YRu [P63/mmc] by GGA-PBEsol → computed bandgap 0.00 eV
CsK2MnSe4 [I-42m], spins 120° spiral by B1WC → computed bandgap 1.74 eV
FeIr3Ga2 [P4/mmm], (110)-plane biaxial strain: -1% by PBEsol+DMFT → computed bandgap 0.00 eV
IrNi2Si6 [I4/mmm] by GGA-PBEsol → computed bandgap 0.00 eV
InAl4AsPSb3 [P1], P1 ordering, 60% unlike pairs by RS-DDH → computed bandgap 1.19 eV
C2H6N4Se2 [P21/c] by HSE06+D3 → computed bandgap 2.19 eV
CCl3F3Si [C2/m], external pressure of 1 GPa by DSH → computed bandgap 10.57 eV
C14H4Te12 [P-1], external pressure of 1.5 GPa by HSE06+D3(BJ) → computed bandgap 0.43 eV
ScAgSn2Se4 [P1] by HSE06 → computed bandgap 0.93 eV
Fe2PtAl3 [P4/mmm], +1% [100] uniaxial strain by HSE06 → computed bandgap 0.00 eV
hexagonal ZnTe [P63mc] by HSE06 → computed bandgap 2.18 eV [expt.: ZnTe (P63mc): band gap 2.3 eV (nanostructure, micro-photoluminescence of single nanowires at room temperature)]
CsHBr2 [I4/mcm], same cell size and shape as TlHBr2 by DD-RSH-CAM → computed bandgap 7.66 eV